Benchmark for IrTe (P63/mmc)

Volume
- experiment: 18.09 Å³/atom (diffraction)
- calculated, r2SCAN+rVV10: 20.05 Å³/atom
- calculated, r2SCAN meta-GGA: 20.27 Å³/atom
- calculated, DFT (PBE): 20.71 Å³/atom